Calculated properties

WZrS2Se2 (P3m1, #156) (+1.6% biaxial strain in the (0001) plane) was studied in r2SCAN+rVV10 (remark: without LO-TO splitting), where its top zone-centre optical mode equals 382 cm^-1.

Within DFT-PBEsol, BiRhF6 (R-3, #148) (remark: without LO-TO splitting) is found to have a top zone-centre optical mode of 553 cm^-1.

Within DFT-r2SCAN, VMo2CrO6 (R3, #146) (at 8 GPa) (remark: without LO-TO splitting) is found to have a top zone-centre optical mode of 712 cm^-1.

VO (P4/nmm, #129) (+0.75% shear strain between [100] and [001]) was studied in DFT-r2SCAN (remark: without LO-TO splitting), where its top zone-centre optical mode equals 501 cm^-1.

Within DFT-r2SCAN, CdPb3S2Se2 (Pmm2, #25) (on the lattice of MgPb3S2Se2) (remark: without LO-TO splitting) is found to have a top zone-centre optical mode of 203 cm^-1.

NaO (P-6m2, #187) was studied in DFT-r2SCAN (remark: without LO-TO splitting), where its top zone-centre optical mode equals 776 cm^-1. Experimentally, NaO (P-62m) has a highest zone-centre phonon of 793 cm⁻¹ (powder, Raman spectroscopy).

Within DFT-PBEsol, CaSb (P63/mmc) (remark: without LO-TO splitting) is found to have a top zone-centre optical mode of 184 cm^-1.

Within DFT-PBEsol, ordered K1.5Na0.5Te (P-4m2, #115) (remark: without LO-TO splitting) is found to have a top zone-centre optical mode of 153 cm^-1.

GaAlNAs (R3m, #160) was studied in DFT-r2SCAN (remark: without LO-TO splitting), where its top zone-centre optical mode equals 681 cm^-1.

Sr2Bi2O7 (Imma) (+0.5% biaxial strain in the (010) plane) was studied in DFT-r2SCAN (remark: without LO-TO splitting), where its top zone-centre optical mode equals 674 cm^-1.

Sb3Se2 (R-3m, #166) (-1.2% biaxial strain in the (0001) plane) was studied in DFT-r2SCAN (remark: without LO-TO splitting), where its top zone-centre optical mode equals 189 cm^-1.

CsRb2NbSe3Te (Cm, #8) was studied in DFT-r2SCAN (remark: without LO-TO splitting), where its top zone-centre optical mode equals 319 cm^-1.

delafossite CuGaO2 (+1% biaxial strain in the (10-10) plane) was studied in DFT-PBEsol (remark: without LO-TO splitting), where its top zone-centre optical mode equals 685 cm^-1. As measured, unstrained CuGaO2 (rhombohedral delafossite, R-3m) has a highest zone-centre phonon of 729 cm⁻¹ (Raman spectroscopy).

Within LDA+SOC, PtPb2 (Fm-3m, #225) (on the lattice of PtIn2) (remark: without LO-TO splitting) is found to have a top zone-centre optical mode of 153 cm^-1.

Within DFT-PBEsol, SrSnF6 (R-3m, #166) (remark: without LO-TO splitting) is found to have a top zone-centre optical mode of 579 cm^-1.

Within DFT-HSE06, BaIn2O2 (I41/amd, #141) (remark: without LO-TO splitting) is found to have a top zone-centre optical mode of 414 cm^-1.

CuAu-ordered GaAlN2 (P-4m2) (at 3 GPa) was studied in DFT-r2SCAN (remark: without LO-TO splitting), where its top zone-centre optical mode equals 721 cm^-1.

ordered Ga0.75Al0.25P0.25As0.75 (P3m1, #156) (-1% biaxial strain in the (0001) plane) was studied in GFN1-xTB (tight binding) (remark: without LO-TO splitting), where its top zone-centre optical mode equals 345 cm^-1.

Within DFT-PBEsol, Ga4AlN4As (I-4m2, #119) (at 20 GPa) (remark: without LO-TO splitting) is found to have a top zone-centre optical mode of 753 cm^-1.

Mo2Cr3Fe (R-3m) (+1.5% uniaxial strain along [11-20]) was studied in DFT-PBEsol (remark: without LO-TO splitting), where its top zone-centre optical mode equals 387 cm^-1.

Sr2CaPd3Si6 (C2/m, #12) (on the lattice of Sr2CaNi3Si6) was studied in DFT-r2SCAN (remark: without LO-TO splitting), where its top zone-centre optical mode equals 406 cm^-1.

Within DFT-PBEsol, Pd8Te (I4/mmm, #139) (-1% uniaxial strain along [001]) (remark: without LO-TO splitting) is found to have a top zone-centre optical mode of 193 cm^-1.

Within PET-OMAD-S (machine-learned potential), MgBi2O6 (P-31m, #162) (remark: without LO-TO splitting) is found to have a top zone-centre optical mode of 547 cm^-1.

PdP2O6 (Pmna, #53) (+3% uniaxial strain along [100]) was studied in MACE-MPA-0 (machine-learned potential) (remark: without LO-TO splitting), where its top zone-centre optical mode equals 1099 cm^-1.

Within DFT-HSE06, MgHfPd2 (Fm-3m, #225) (+3% biaxial strain in the (111) plane) (remark: without LO-TO splitting) is found to have a top zone-centre optical mode of 277 cm^-1.

Within DFT-r2SCAN, Ag2HgSiSe3Te (Cm, #8) (-0.75% biaxial strain in the (001) plane) (remark: without LO-TO splitting) is found to have a top zone-centre optical mode of 404 cm^-1.

Hf2WNi (P4/mmm, #123) was studied in DFT-PBEsol (remark: without LO-TO splitting), where its top zone-centre optical mode equals 168 cm^-1.

Na2HgSiS4 (I-42m, #121) (-1.5% uniaxial strain along [110]) was studied in DFT-r2SCAN (remark: without LO-TO splitting), where its top zone-centre optical mode equals 534 cm^-1.

CaMoS4 (I41/a, #88) was studied in DFT (LDA) (remark: without LO-TO splitting), where its top zone-centre optical mode equals 487 cm^-1.

Mg4GeSe5 (I4/m, #87) (+1.5% biaxial strain in the (001) plane) was studied in DFT-PBEsol (remark: without LO-TO splitting), where its top zone-centre optical mode equals 213 cm^-1.

CrMoPd8 (P4/m, #83) (on the lattice of CrMoNi8) was studied in PET-OMat-S (machine-learned potential) (remark: without LO-TO splitting), where its top zone-centre optical mode equals 390 cm^-1.

Within DFT-HSE06, ordered MgMnSe0.5Te1.5 (P-4m2, #115) (on the lattice of Mg2Zn2SeTe3) (remark: without LO-TO splitting) is found to have a top zone-centre optical mode of 318 cm^-1.